Computed values

According to LDA, HfZr2TiN4 in F222 (remark: doubtful: it includes the strain energy of another functional's geometry) has an energy per atom referenced to the I4/mmm atomic arrangement of -4.202 meV/atom.
According to r2SCAN, RuPd$_2$Pt$_3$Si$_3$ in Amm2 has a volumetric mass density of 12.55 g/cm^3, a nearest-neighbor distance averaged over all atoms of 2.424 angstrom, an a-axis length of 3.710 angstrom, a b of 10.37 angstrom, a cell parameter along the c axis of 6.768 angstrom and a mean bond length between the Pt site and its 12 nearest neighbours of 2.753 angstrom.
At the PBEsol level, zinc germanium nitride in P2$_1$/c shows a smallest separation between any zinc atom and another atom of 1.977 angstrom.
At the PBEsol level, Hg$_2$PH in R3m (at the lattice parameters of Hg$_2$PF) shows a nearest-neighbor distance averaged over all atoms of 2.163 angstrom and a mean bond length between the H site and its 4 nearest neighbours of 2.401 angstrom.
At the PBE level, Mg$_2$SnTiO$_6$ in P4mm shows a formation energy per atom of -2.25 eV/atom.
According to HSE06, Sr3SeTe2 in P-6m2 has a calculated minimum direct band gap of 3.345 eV.
According to LDA, Cd$_3$SeTe$_2$ in P3m1 (P3m1 ordered phase, 33% dissimilar pairs) has a volume per atom of 30.6 Å³ per atom.
According to r2SCAN, LuInAl2As4 in P4/mmm (on the lattice of ScInAl2As4) has a nearest-neighbor distance averaged over all atoms of 2.711 angstrom and a mean bond length between the Lu site and its 6 nearest neighbours of 2.737 angstrom.
At the Tersoff (force field) level, silica in P6$_3$22 ((11-20) in-plane biaxial strain of -1.5%) shows a volume per atom of 16.2 Å³ per atom. Measurements on unstrained SiO2 (P3221) find a volume of 12.58 Å³/atom (298 K, diffraction).
According to r2SCAN, Cu$_5$In in P-6m2 has an electronic density of states near the Fermi level (within about 0.2 eV) of 0.258 states/eV per atom.
According to PBEsol, NbN in Fm-3m has a volume per atom of 10.6 Å³ per atom. When it is measured, the volume is 10.57 Å³/atom (diffraction).
At the PBE level, FeCoNi in Imm2 (+3% biaxial strain in the (001) plane) shows an a-axis length of 2.548 angstrom, a b of 3.684 angstrom, a cell parameter along the c axis of 7.436 angstrom, a volumetric mass density of 8.254 g/cm^3, a nearest-neighbor distance averaged over all atoms of 2.469 angstrom and a shortest Fe–neighbor distance in the first coordination shell of 2.468 angstrom.